DFT results

Crystal, Symmetry, System, lab value, Method, Remark, Result
ReMn5Pt2, P4/mmm, +1.5% biaxial strain in the (001) plane, -, PBE, -, lattice parameter a 3.832 Å; c 7.291 Å; theoretical density 13.20 g/cm3; ⟨dNN⟩ 2.637 Å; shortest bond length from Pt to its first coordination sphere 2.629 Å; maximum first-shell Pt–neighbour separation r_max 2.710 Å
cubic perovskite SnPbO3, -, -, -, LAK, -, modulus of rigidity (Hill average) 92.13 GPa; VRH Young's modulus 234.1 GPa; c11 294.4 GPa; c12 107.7 GPa; c44 91.32 GPa
tetragonal FeCo2Cs5O6, #122, -, -, PBE+U, -, lattice parameter a 8.519 Å; c 18.26 Å
orthorhombic Ta2O5, #55, (010) in-plane biaxial strain of +2.4%, "unstrained Ta2O5 (Amm2): band gap = 4.0 eV (powder, diffuse reflectance)", r2SCAN, -, calculated minimum direct band gap 3.381 eV
WSe2, -, 2D sheet, -, PBE, -, in-plane ⟨Y2D⟩ 115.5 N/m
trigonal HfTe2, #164, -, -, rev-vdW-DF2, -, mean atomic volume 30.8 Å³ per atom
trigonal VNbC, #156, (11-20) in-plane biaxial strain of +4.5%, -, MACE-MPA-0 (machine-learned potential), -, "ΔE vs. the undeformed cell 57.49 meV atom⁻¹; average in-plane normal stress (+ tensile, − compressive) 15.19 GPa"
trigonal SnTaSi, #153, -, -, PBEsol, -, theoretical density 10.49 g/cm3; ⟨dNN⟩ 2.735 Å; lattice parameter a 5.076 Å; c 6.974 Å; average distance from the Sn site to its 10 nearest neighbors 2.862 Å
SiGeO4, P-421m, -, -, LDA, -, mh* (harmonic average over directions) 1.310 m₀
wurtzite SiGe, -, -, -, PBEsol, -, E_form 0.04 eV per atom
tetragonal SnSi4C5, #82, -, -, PBEsol, -, lattice parameter a 7.081 Å; c 4.495 Å; theoretical density 4.290 g/cm3; ⟨dNN⟩ 1.913 Å
alpha-Mg2SiO4, -, -, "formation enthalpy = -520.4 kcal/mol (forsterite, 298 K)", PBE+D3, doubtful: it includes the strain energy of another functional's geometry, E_form -2.90 eV per atom
CuAu-ordered InGaSb2, P-4m2, -3% biaxial strain in the (110) plane, -, PBE+D3, -, "ΔE vs. the undeformed cell 13.00 meV atom⁻¹; average in-plane normal stress (+ tensile, − compressive) -2.214 GPa"
WMo2C3, P-6m2, -1% uniaxial strain along [1-100], -, PET-MAD-S 1.6 (machine-learned potential), -, ΔE vs. the undeformed cell 1.500 meV atom⁻¹; tension-positive uniaxial stress -4.555 GPa
zincite (ZnO), -, -, band gap = 3.35 eV (300 K), HSE06+D3(BJ), -, calculated minimum direct band gap 2.483 eV
CrMoCN, P3m1, -2% biaxial strain in the (0001) plane, -, HSE06, -, calculated VBM–CBM gap 0.00 eV